DFT results

DD-r2SCANH predicts that chalcopyrite AgAlSe2 (space group I-42d) has a calculated band gap of 2.61 eV. Measurements on it find a band gap of 2.7 eV (powder, diffuse reflectance). HSE06 gives NaLi2Zr3Rh3Sn3 (space group Imm2) (pressure: 9 GPa) a calculated band gap of 1.90 eV. DD-RSH-CAM predicts that SrSnV2O8 (space group P-3m1) (-4.5% biaxial strain in the (11-20) plane) has a calculated band gap of 6.78 eV. r2SCAN gives Sr2IrPtCN (space group F222) a calculated band gap of 0.00 eV. HSE06 gives KAgAlGaS4 (space group I-4) a calculated band gap of 2.37 eV. r2SCAN predicts that TiCu2Pd (space group P4/mmm) has a calculated band gap of 0.00 eV. LDA predicts that La2PbTiO6 (space group R-3) has a calculated band gap of 2.08 eV. HSE06 predicts that AgCuTlInS4 (space group I-4) (at the lattice parameters of AgCuTlInSe4) has a calculated band gap of 0.40 eV. HSE06 predicts that BaSbO3 (space group R-3) has a calculated band gap of 1.65 eV. Experimentally, BaSbO3 (breathing-distorted cubic perovskite, Fm-3m) has a smallest direct gap of 2.54 eV (powder, 300 K, diffuse reflectance spectroscopy). HISS predicts that SrCuSi (space group P63/mmc) has a calculated band gap of 0.00 eV. PBEsol+DMFT gives TiSi2C3 (space group P63mc) a calculated band gap of 1.26 eV. HSE06 predicts that CrB-type TaB ((001) biaxial strain, ε = +0.8%) has a calculated band gap of 0.00 eV. When unstrained TaB (Cmcm) is measured, the band gap is 0 eV (a metal, no gap).